Simulation summary

hybrid DFT (HSE06) predicts that Bi2CdO6 in P321 has a computed band gap of 0.91 eV. HSE06+D3 gives ordered GaTe0.5Se0.5 in P63mc a computed band gap of 1.05 eV. Experiment gives GaTe0.5Se0.5 (alloy, monoclinic, C2/m) a band gap of 1.8 eV (nanostructure, photoluminescence). DFT (r2SCAN) gives K3WS4 in Pnma a computed band gap of 0.17 eV. hybrid DFT (HSE06) predicts that LiCu4Mg9BeGa5Te20 in I-4 has a computed band gap of 2.11 eV. hybrid DFT (HSE06) gives BeSi30N40 in Pm a computed band gap of 4.03 eV. hybrid DFT (HSE06) gives KLaMnWO6 in P21 a computed band gap of 3.41 eV. hybrid DFT (HSE06) predicts that Ti3Pt4Sb4 in I-42m has a computed band gap of 1.44 eV. hybrid DFT (HSE06) predicts that Hg2CdTeS2 in Cc has a computed band gap of 0.62 eV. hybrid DFT (HSE06) predicts that ordered Mg0.2Cd0.8O in I-4 has a computed band gap of 1.63 eV. hybrid DFT (HSE06) predicts that CaY15In15SiO48 in P1 has a computed band gap of 4.32 eV. r2SCAN+U predicts that LiMg7V15PO32 in P1 has a computed band gap of 0.82 eV. DFT (r2SCAN) gives Zr2SiAsSe2 in P-4m2 a computed band gap of 0.00 eV.